Computed values

According to PBEsol+SOC, AcCuTeO6 (P312) (+2.4% shear deformation between [11-20] and [0001]) has a largest local magnetic moment (spin contribution) of 0.887 μ_B and a maximum absolute site-resolved orbital moment m_orb of 0.080 μ_B.

According to LDA+U, LiMn2GaO4 (I-42m) (remark: not the ground state) has a largest local magnetic moment (spin contribution) of 4.440 μ_B.

At the DFT-PBEsol level, CaInVF6 (P312) shows a largest local magnetic moment (spin contribution) of 1.621 μ_B.

According to DFT (LDA), MoAlO4 (Cmmm) (on the lattice of MoInO4) has a largest local magnetic moment (spin contribution) of 0.805 μ_B.

At the mTASK level, Mg3VO4 (P2/c) (-3.6% (100) biaxial strain, out-of-plane dimension fixed) shows a largest local magnetic moment (spin contribution) of 2.650 μ_B.

At the AM05 level, MnCaSe2 (R-3m) (remark: not the ground state) shows a largest local magnetic moment (spin contribution) of 4.308 μ_B.

At the BEEF-vdW level, V4IBr7 (P3m1) (remark: not the ground state) shows a largest local magnetic moment (spin contribution) of 2.709 μ_B and a mixing enthalpy with respect to P-3m1 VI2 and P-3m1 VBr2 of 5.355 meV atom⁻¹.

At the DSH level, anhydrous copper nitroprusside (FeCuC5N6O) ((001) biaxial strain, ε = -2.4%) shows a largest local magnetic moment (spin contribution) of 1.107 μ_B.

According to r2SCAN+rVV10, stranskiite (CuZn2As2O8) has a largest local magnetic moment (spin contribution) of 0.696 μ_B.

At the DFT-HSE06 level, SrPbFeTaO6 (F-43m) (remark: not the ground state) shows a largest local magnetic moment (spin contribution) of 4.199 μ_B.

At the DFT-r2SCAN level, MnHgS2 (P3m1) (fixed CdHgS2 cell) shows a largest local magnetic moment (spin contribution) of 4.516 μ_B.

At the HLE17 level, Ba2CoZnO2Se2 (P3m1) (fixed Sr2CoZnO2Se2 cell) shows a largest local magnetic moment (spin contribution) of 2.417 μ_B.

According to SCAN, Cu2SnSiO6 (Pmm2) (remark: not the ground state) has a largest local magnetic moment (spin contribution) of 0.706 μ_B.

According to PBEsol+SOC, AgCo2BO4 (I-42m) (remark: not the ground state) has a largest local magnetic moment (spin contribution) of 2.484 μ_B and a maximum absolute site-resolved orbital moment m_orb of 0.129 μ_B.

According to DFT-HSE06, Sr2FeO2F2 (I4/mmm) has a largest local magnetic moment (spin contribution) of 3.570 μ_B.

According to TASK, LiFeI4 (I-4) has a largest local magnetic moment (spin contribution) of 3.855 μ_B.

According to r2SCAN+SOC, NiC2N2SeS (Cm) has a largest local magnetic moment (spin contribution) of 1.436 μ_B and a maximum absolute site-resolved orbital moment m_orb of 0.072 μ_B.

At the DFT-r2SCAN level, VInSbF6 (P3) ((0001) biaxial strain, ε = +1%) shows a largest local magnetic moment (spin contribution) of 2.362 μ_B.

According to HLE17, Cd3Mn3Se4Te2 (P3m1) (fixed Mg3Mn3Se4Te2 cell) has a largest local magnetic moment (spin contribution) of 4.540 μ_B.

At the rev-vdW-DF2 level, AgCuAsO4 (I-4) (+1.5% shear deformation between [100] and [001]) shows a largest local magnetic moment (spin contribution) of 0.534 μ_B.

According to PBEsol+U, iron orthotantalate (I-4m2) (-3.6% (001) biaxial strain, out-of-plane dimension fixed) has a largest local magnetic moment (spin contribution) of 4.170 μ_B. As measured, unstrained FeTaO4 (P42/mnm) has an ordered moment of 2.96 μB (for Fe, 77 K).

At the DFT-r2SCAN level, PdRuF6 (R-3) ((0001) biaxial strain, ε = -1%) shows a largest local magnetic moment (spin contribution) of 1.397 μ_B, a strain energy of 0.359 meV atom⁻¹ and an avg. in-plane stress (+ = tension) of -0.492 GPa.

According to DFT-HSE06, Mn2NiMoO6 (R3) (remark: doubtful) has a largest local magnetic moment (spin contribution) of 4.136 μ_B.

According to DFT-HSE06, CaCoOS (Cmc21) has a largest local magnetic moment (spin contribution) of 2.443 μ_B. Measurements on CaCoOS (P63mc) find an ordered moment of 2.72 μB (for Co, 8 K, neutron powder diffraction).

At the DFT (LDA) level, HfVF6 (Fm-3m) shows a largest local magnetic moment (spin contribution) of 2.560 μ_B.

At the BLYP+U level, nickel tungsten oxide (P2/c) (+3% (100) biaxial strain, out-of-plane dimension fixed) (remark: not the ground state) shows a largest local magnetic moment (spin contribution) of 1.789 μ_B. Measurements on unstrained NiWO4 (P2/c) find an ordered moment of 2.25 μB (single crystal, for Ni, single-crystal neutron diffraction).

According to DD-RSH-CAM, TiMn2O6 (P-31m) (remark: not the ground state) has a largest local magnetic moment (spin contribution) of 2.911 μ_B.

At the PBEsol+SOC level, TiAgF6 (P-1) (+1.5% biaxial strain in the (001) plane) shows a largest local magnetic moment (spin contribution) of 0.583 μ_B and a maximum absolute site-resolved orbital moment m_orb of 0.114 μ_B.

According to DFT-PBEsol, Ba2GdTaO6 (Fm-3m) (on the lattice of Ba2ScTaO6) has a largest local magnetic moment (spin contribution) of 6.736 μ_B.

According to TASK, manganese gallium sulfide (P-3m1) (remark: not the ground state) has a largest local magnetic moment (spin contribution) of 4.506 μ_B.

At the DFT-HSE06 level, MgMnC2O6 (R-3) ((10-10) biaxial strain, ε = -1.5%) shows a largest local magnetic moment (spin contribution) of 4.483 μ_B, a strain energy of 2.829 meV atom⁻¹ and an avg. in-plane stress (+ = tension) of -3.118 GPa.

According to r2SCANh, CuC4N2H4Cl2 (C2/m) (at a pressure of 1.5 GPa) has a largest local magnetic moment (spin contribution) of 0.659 μ_B.